Calculations on NpB$_2$Si [R$\bar{3}$m, no. 166] with DFT-LDA yield a formation energy per atom of 0.5 eV atom⁻¹. Calculations on Mg5SSeTe3 [R3m, No. 160] with SCAN+rVV10 (remark: doubtful: it includes the strain energy of another functional's geometry) yield a formation energy per atom of -1.2 eV atom⁻¹. As measured, AsS (C2/c) has a formation enthalpy of -33.6 kJ/mol, or -0.174 eV per atom (at 298 K, by fluorine bomb calorimetry). Calculations on AsS (arsenic monosulfide) [C2/c, no. 15] with r2SCAN meta-GGA (remark: doubtful: it includes the strain energy of another functional's geometry) yield a formation energy per atom of -0.2 eV atom⁻¹. With DFT (PBEsol), we obtain for BaRu$_3$Cu$_2$ [P6/mmm, no. 191] a formation energy per atom of 0.4 eV atom⁻¹. Calculations on Ga5NPAs3 [Cm] with GAM (remark: doubtful: it includes the strain energy of another functional's geometry) yield a formation energy per atom of -0.2 eV atom⁻¹. Calculations on Ti$_3$Te$_2$Se [R32, no. 155] with r2SCAN meta-GGA yield a formation energy per atom of -0.9 eV atom⁻¹. With RPA@r2SCAN, we obtain for PbSrAsBr [R3m, no. 160] a formation energy per atom of -1.3 eV atom⁻¹. With RPA@r2SCAN, we obtain for Ge3SeS5 [R3] a formation energy per atom of -0.3 eV atom⁻¹. Calculations on Nb5CoSi2 [P-4m2] with optB86b-vdW yield a formation energy per atom of -0.3 eV atom⁻¹. Calculations on Zr$_3$Ta$_5$Si$_8$ [Pm, no. 6] with SCAN (remark: doubtful: it includes the strain energy of another functional's geometry) yield a formation energy per atom of -0.6 eV atom⁻¹. With HSE06 hybrid DFT, we obtain for TaFeSb [P6$_3$mc, no. 186] (remark: doubtful: it includes the strain energy of another functional's geometry) a formation energy per atom of 0.3 eV atom⁻¹. With PET-OMat-S (machine-learned potential), we obtain for TiRhCoGa [F$\bar{4}$3m, no. 216] a formation energy per atom of -0.7 eV atom⁻¹. With optB88-vdW, we obtain for Cd3Y3AgCuZn [P-6] (remark: doubtful: it includes the strain energy of another functional's geometry) a formation energy per atom of -0.4 eV atom⁻¹. Calculations on PbCdTe$_2$ [Amm2, no. 38] with PET-OMAD-S (machine-learned potential) (remark: doubtful: it includes the strain energy of another functional's geometry) yield a formation energy per atom of -0.2 eV atom⁻¹. Experiment gives BiSeI (Pnma) a formation enthalpy of -103 kJ/mol (at 298 K, by electromotive force measurements). Calculations on BiSeI (bismuth selenoiodide) [P2$_1$/m, no. 11] with rev-vdW-DF2 yield a formation energy per atom of -0.6 eV atom⁻¹. With PET-OMat-S (machine-learned potential), we obtain for IrCo$_2$Ni$_8$ [C2/m, no. 12] a formation energy per atom of 0.0 eV atom⁻¹. With r2SCAN+D3(BJ), we obtain for C$_{14}$H$_{14}$N$_4$Se$_4$ [P$\bar{1}$, no. 2] a formation energy per atom of 0.1 eV atom⁻¹. Calculations on La3SnN2 [I4/mmm] with mBEEF yield a formation energy per atom of -1.3 eV atom⁻¹. With r2SCAN meta-GGA, we obtain for CdZn3Se2Te2 [R3m] a formation energy per atom of -0.7 eV atom⁻¹. With HSE06 hybrid DFT, we obtain for BaAuGe$_3$ [I4mm, no. 107] (remark: doubtful: it includes the strain energy of another functional's geometry) a formation energy per atom of -0.5 eV atom⁻¹. With DFT (PBEsol), we obtain for Co$_2$FeNi$_3$ [P4/mmm, no. 123] a formation energy per atom of 0.0 eV atom⁻¹. Calculations on CoMoAs2 [P63/mmc] with r2SCAN meta-GGA yield a formation energy per atom of -0.3 eV atom⁻¹. With PET-OMat-S (machine-learned potential), we obtain for Co$_4$CuNiAl$_2$ [Cmmm, no. 65] a formation energy per atom of -0.2 eV atom⁻¹. With r2SCAN meta-GGA, we obtain for Zr2PtNi [P21/m] a formation energy per atom of -0.8 eV atom⁻¹. With r2SCAN meta-GGA, we obtain for Mo$_2$Co$_3$Al [Cmmm, no. 65] a formation energy per atom of 0.0 eV atom⁻¹. Calculations on MgCuSb$_2$ [P4/nmm, no. 129] with PET-OMat-S (machine-learned potential) yield a formation energy per atom of 0.0 eV atom⁻¹. With DFT (PBEsol), we obtain for AuPd$_2$CoSn$_2$ [P3m1, no. 156] a formation energy per atom of -0.3 eV atom⁻¹. With RPA@r2SCAN, we obtain for Sr$_2$AgBi [Fm$\bar{3}$m, no. 225] a formation energy per atom of -0.7 eV atom⁻¹. Calculations on AgAlSiS4 [C2] with PET-OMAD-S (machine-learned potential) yield a formation energy per atom of -0.7 eV atom⁻¹. With LAK, we obtain for InAl$_2$NSb$_2$ [Cm, no. 8] (remark: doubtful: it includes the strain energy of another functional's geometry) a formation energy per atom of -0.3 eV atom⁻¹. Calculations on Mo$_4$GaTe$_4$Se$_4$ [F$\bar{4}$3m, no. 216] with SevenNet-0 (machine-learned potential) yield a formation energy per atom of -0.5 eV atom⁻¹. Calculations on Ti$_3$NbFe$_2$ [P4/mmm, no. 123] with HSE06 hybrid DFT yield a formation energy per atom of 0.0 eV atom⁻¹.